Simulation summary

compound & space group & system & method & result & measured \\
\hline
TiCoPt & I4mm & - & r2SCAN & mean atomic volume 14.2 Å³ per atom & - \\
BaTeS3(011) surface & Pnma & - & r2SCAN & r2SCAN molecular adsorption energy of H2 -0.06 eV & - \\
La2InBi4 & P-4m2 & - & r2SCAN+rVV10 & shear modulus G 26 GPa; Young's modulus 66 GPa & - \\
MgZn2Se2S & Cmc21 & - & r2SCAN+rVV10 & shear modulus G 25 GPa; Young's modulus 66 GPa & - \\
SrPdSi & P213 & - & r2SCAN & ΔE_f -0.81 eV atom⁻¹ & - \\
titanium nitride fluoride & Pmmn & temperature: 300, carriers: electrons, doping: 19 & phonons at Γ and the response to a field (r2SCAN+rVV10) & ε_s (AMSET input) 118.7; effective polar-mode energy E_po 79 meV & - \\
BaSrMgWO6 & F-43m & - & r2SCAN & ΔE_f -3.02 eV atom⁻¹ & - \\
cadmium metatitanate(102) surface & Pna21 & - & r2SCAN+rVV10 & surface energy γ 1.44 J/m2 & - \\
Heusler MgNi2In & - & - & r2SCAN & ΔE_f -0.18 eV atom⁻¹ & - \\
ScMgCo4B4(21-2) surface & P21/m & spin-restricted & r2SCAN & surface energy γ 2.20 J/m2 & - \\
La3ZnO & Imma & - & r2SCAN+rVV10 & ΔE_f -1.38 eV atom⁻¹ & - \\
N-diniobium pentoxide & - & - & HSE06 & mean atomic volume 14.0 Å³ per atom & Nb2O5 (C2/c): volume = 11.91 Å³/atom (diffraction) \\